Simulation summary

Task: estimate the HSE03 result for a sheet of BiSb3Se6.
Answer: ionization potential 5.73 eV

Task: estimate the PBEsol+D3 result for rutile-type CaBr2 (001) in P42/mnm, tetragonal (4.4 Å thick film).
Answer: ionization potential 7.36 eV

Task: estimate the PBE+D3(BJ) result for a sheet of Ge2CO2 in I-4m2, tetragonal (2-layer slab).
Answer: ionization potential 7.53 eV

Q: What does RPBE give for a (0001)-oriented surface of tin germanide (SnGe) in R-3m, rhombohedral (d_slab = 7.1 Å, hydrogen termination)?
A: The ionization potential is 4.51 eV.

Q: What does PBE+D3(BJ) give for Ca2Cl3Br (11-20) in P-6m2, hexagonal (11.8 Å thick film)?
A: The ionization potential is 6.09 eV.

Task: estimate the DFT-LDA result for the (111) surface of Cu2O in Pn-3m (7.5 Å film).
Answer: ionization potential 5.27 eV
In the lab, it shows an ionisation energy of 5.78 eV ((111) face, 90 K, 6 eV laser photoemission).

Q: What does DFT (PBE) give for the (111) surface of diamond cubic Si in Fd-3m (6.3 Å film, hydrogen-capped)?
A: The ionization potential is 4.94 eV.

Q: What does DFT (PBEsol) give for CdPbSSe (11-20) in R3m, rhombohedral (6.1 Å thick film)?
A: The ionization potential is 5.20 eV.

Task: estimate the PBE0@PBE result for the (110) surface of vacancy-ordered double perovskite Cs2PtBr6 in Fm-3m (15.0 Å film).
Answer: ionization potential 7.62 eV

Q: What does r2SCAN meta-GGA give for the (100) surface of HfO2 in Pca21 (7.8 Å film) (remark: doubtful: a label or description may not fit the structure that was computed)?
A: The ionization potential is 7.55 eV.

Task: estimate the r2SCAN meta-GGA result for a sheet of lead zinc oxide (PbZnO2) in P4mm, tetragonal (2-layer slab) (remark: doubtful).
Answer: ionization potential 4.26 eV

Task: estimate the DFT-LDA result for the (010) surface of Pb2ZrTiO6 in Amm2 (8.0 Å film).
Answer: ionization potential 5.45 eV

Q: What does PBE+D3(BJ) give for a sheet of tantalum tungsten sulfide (TaWS4) in Cm, monoclinic (1 monolayer)?
A: The ionization potential is 5.74 eV.

Task: estimate the DFT (PBEsol) result for alpha-GeTe (11-20) in R3m, rhombohedral (12.5 Å thick film).
Answer: ionization potential 4.68 eV

Task: estimate the DFT-LDA result for a sheet of TiSSe in P63mc (4 layers) (remark: doubtful).
Answer: ionization potential 6.09 eV

Q: What does DFT-LDA give for a sheet of ε-GaTe (3-layer slab)?
A: The ionization potential is 4.81 eV.
As measured, GaTe (C2/m) has an ionisation energy of 4.95 eV.